{"formula": "MgTiB₄", "sg": "#71", "xc": "PET-MAD-S 1.6 (machine-learned potential)", "ΔEf [eV/atom]": -0.6}
{"formula": "Si₂CGe", "sg": "#186", "xc": "PBEsol+D3", "N(E) within ~0.4 eV of EF [states/eV per atom]": 0.209}
{"formula": "Zr₂HfGeO₈", "sg": "#82", "case": "nitrogen incorporated on the oxygen sublattice (3-fold site), site fraction 1/16", "xc": "PBE", "remark": "doubtful: it includes the strain energy of another functional's geometry", "substitution energy [eV]": 5.2}
{"formula": "WZ AlAs", "case": "(101̄0) slab, 6.9 Å thick layer", "xc": "LDA", "calculated band-gap energy [eV]": 1.5, "expt.": "bulk AlAs (phase not stated): band gap 2.22 eV (77 K, indirect)"}
{"formula": "TiAs", "sg": "#194", "case": "(112̄0) slab, 5.5 Å thick layer", "xc": "PBE", "N(E) within ~0.2 eV of EF [states/eV per atom]": 0.671}
{"formula": "Al2CO", "sg": "Ima2", "case": "(010) surface, 7.8 Å film", "xc": "HSE06", "ionisation energy [eV]": 4.8}
{"formula": "ordered PtS₀.₅Se₁.₅", "sg": "#164", "case": "neutral sulfur self-interstitial, simulation box of 36 atoms", "xc": "GFN1-xTB (tight binding)", "N(E) within ~0.4 eV of EF [states/eV per atom]": 0.344}
{"formula": "In₄NAs₃", "sg": "#160", "case": "(112̄0) slab, 4.1 Å thick layer", "xc": "PBEsol", "E_vac − E_CBM [eV]": 3.5}
{"formula": "chalcopyrite CuInS₂", "case": "(110) slab, 3.9 Å thick layer", "xc": "PBEsol+D3", "ionisation energy [eV]": 5.5, "expt.": "CuInS2 (I-42d): ionisation energy 5.05 eV"}
{"formula": "ordered Hf₀.₅Zr₀.₅S₂", "case": "freestanding sheet", "xc": "PBEsol", "calculated band-gap energy [eV]": 1.0}
{"formula": "CuPt-type In₀.₅Al₀.₅P", "case": "tin incorporated on the indium sublattice, site fraction 1/13", "xc": "PBE", "lattice parameter along the a axis [Å]": 4.045, "c-axis lattice parameter [Å]": 19.97, "⟨d⟩ from the doped site to its 4 NNs [Å]": 2.554, "volume change per atom [%]": 0.320}
{"formula": "ZnSnN2", "sg": "Pca21", "xc": "PBE", "ΔEf [eV/atom]": 0.1}
{"formula": "SbI3Cl7F", "sg": "P1", "xc": "r2SCAN+rVV10", "remark": "doubtful: it includes the strain energy of another functional's geometry", "SbI₃Cl₈–SbI₃F₈ mixing energy (P1̄ endmembers as reference) [meV per atom]": -5.939}
{"formula": "Sc₂AlIn₃N₆", "sg": "#12", "case": "(010) slab, 9.5 Å thick layer", "xc": "PBE", "remark": "doubtful: it includes the strain energy of another functional's geometry", "specific surface energy [J/m^2]": 1.8}
{"formula": "Ga₃N₂P", "sg": "#186", "xc": "PBEsol", "N(E) within ~0.4 eV of EF [states/eV per atom]": 0.067}
{"formula": "ZnGa₂Se₄", "sg": "#82", "case": "antimony incorporated on the zinc sublattice, biaxial ε∥ = +3% on (001), doping level 1/5", "xc": "PBE", "remark": "doubtful: the moment doesn't fit the electron count, so bands are partly filled on this k-mesh", "net spin magnetisation per cell [μB]": 0.749, "largest local spin magnetic moment μ_spin [μB]": 0.139}
{"formula": "Ge2SiN4", "sg": "R3m", "case": "neutral N vacancy (site 3 of 4), 28-atom cell", "xc": "PBE", "mean radial shift ⟨Δr⟩ of the defect's first neighbours (negative if inward) [Å]": 0.011, "largest displacement of a host atom [Å]": 0.033}
{"formula": "Ba₂IrO₄", "sg": "#139", "case": "(001) slab, 13.1 Å thick layer", "xc": "r2SCAN", "specific surface energy [J/m^2]": 0.5}
{"formula": "FeCoNi", "sg": "#107", "xc": "PBEsol", "net magnetic moment μ [μ_B/atom]": 1.6, "expt.": "Fe0.3333Co0.3333Ni0.3333 (alloy, Fm-3m): saturation moment per atom 1.7 μB (5 K, SQUID magnetometry)"}
{"formula": "FeTaO₄", "sg": "#63", "xc": "PET-OMat-S (machine-learned potential)", "Voigt–Reuss–Hill shear modulus [GPa]": 44.02, "Hill Young's modulus EH [GPa]": 112.2, "highest phonon frequency at q = 0 for the cell used in the calculation [cm-1]": 895.1, "Poisson's ratio (Voigt–Reuss–Hill average)": 0.274, "longitudinal acoustic velocity (polycrystalline average) [km s⁻¹]": 4.784, "polycrystalline transverse sound velocity [km s⁻¹]": 2.669}
{"formula": "HfTaNbC₃", "sg": "#156", "case": "neutral vacancy on the tantalum sublattice, 24-atom supercell, elemental reference states", "xc": "MACE-MPA-0 (machine-learned potential)", "ΔEf [eV]": 5.6}
{"formula": "InP", "case": "film with its surfaces parallel to the (110) planes, roughly 10 Å in thickness, outermost P sites occupied by As", "xc": "PBE+D4", "ionisation energy [eV]": 4.7}
{"formula": "ordered Sn₀.₂₅Si₀.₇₅C", "sg": "#215", "xc": "LDA", "mh* (harmonic average over directions) [mₑ]": 0.582, "Voigt–Reuss–Hill shear modulus [GPa]": 164.6, "Hill Young's modulus EH [GPa]": 389.6, "highest phonon frequency at q = 0 for the cell used in the calculation [cm-1]": 800.8, "SiC–SnC mixing energy (F4̄3m endmembers as reference) [meV per atom]": 84.36, "Poisson's ratio (Voigt–Reuss–Hill average)": 0.183}
{"formula": "Si", "case": "(111) slab, 9.4 Å slab, dangling bonds saturated with H", "xc": "r2SCAN", "E_vac − E_CBM [eV]": 3.6}
{"formula": "MgHf₂O₅", "sg": "#63", "case": "(001) slab, 15.7 Å thick layer", "xc": "MACE-MPA-0 (machine-learned potential)", "specific surface energy [J/m^2]": 1.6}
{"formula": "PdNiGe₂", "sg": "#31", "xc": "r2SCAN", "volume [A^3/atom]": 15}
{"formula": "SnPb₂Se₂Te", "sg": "#71", "case": "(100) slab, 4.3 Å thick layer", "xc": "PBEsol", "specific surface energy [J/m^2]": 0.2}
{"formula": "Au₄Al", "sg": "#166", "xc": "PBEsol", "N(E) within ~0.4 eV of EF [states/eV per atom]": 0.310}
{"formula": "rhombohedral Sb", "sg": "#166", "case": "(112̄0) slab, 8.8 Å thick layer", "xc": "WC", "remark": "doubtful: it includes the strain energy of another functional's geometry", "specific surface energy [J/m^2]": 0.4}
{"formula": "B₆P₅N", "sg": "#157", "xc": "PBEsol", "remark": "doubtful: it includes the strain energy of another functional's geometry", "ΔEf [eV/atom]": -0.4}
{"formula": "VMn2Si", "sg": "Fm-3m", "case": "(110) surface, 4.0 Å film", "xc": "PBEsol", "remark": "doubtful", "specific surface energy [J/m^2]": 2.8}
{"formula": "HfSnZr2O6S2", "sg": "Fmm2", "case": "Nb substituting for Zr, 1 in 4", "xc": "PBEsol", "lattice parameter along the a axis [Å]": 7.222, "b-axis lattice constant [Å]": 7.530, "c-axis lattice parameter [Å]": 12.55, "⟨d⟩ from the doped site to its 4 NNs [Å]": 1.928, "volume change per atom [%]": -1.620}